According to DFT (PBEsol), a (11-20) slab of In₂Bi in P6₃/mmc (t_film = 8.1 Å) has a vacuum work function of 3.77 eV. At the DFT (r2SCAN) level, a 2D sheet of Sn₃Ge₃H₂ shows a vacuum work function of 4.31 eV. At the DFT (PBEsol) level, a (100) slab of epsilon-Au₃In (t_film = 4.7 Å) shows a vacuum work function of 4.79 eV. According to optB88-vdW, the (010) surface of HfZr2TiN2 in Amm2 (11.4 Å film) has a vacuum work function of 2.80 eV. At the DFT (r2SCAN) level, a (001) film of WMo (about 10 Å thick ({211} on the underlying cubic axes), with Ge for the outermost W) shows a vacuum work function of 4.59 eV. At the DFT (PBE) level, a (101) slab of Hf₂Ga in I4/mcm (t_film = 6.2 Å) shows a vacuum work function of 3.78 eV. At the DFT (r2SCAN) level, a (10-10) slab of TiCrAlC in P-3m1 (t_film = 5.1 Å) (remark: doubtful) shows a vacuum work function of 4.39 eV. According to vdW-DF2, a (100) slab of TaMoC₂ in Imm2 (t_film = 7.4 Å) has a vacuum work function of 4.00 eV. At the DFT (LDA) level, a sheet of Pt2Se3Te in P3m1 (3 layers) (remark: doubtful) shows a vacuum work function of 5.39 eV. According to MS2, a (11-20) slab of AlB2-type ScB₂ (t_film = 7.8 Å) has a vacuum work function of 3.74 eV. When it is measured, the work function is 5 eV (single crystal, (11-20) face, synchrotron X-ray photoemission). At the DFT (PBEsol) level, the (110) surface of NbTaC2 in P4/mmm (9.0 Å film) shows a vacuum work function of 3.55 eV. According to DFT (PBE), the (0001) surface of WPb2 in P6222 (12.7 Å film) has a vacuum work function of 4.11 eV.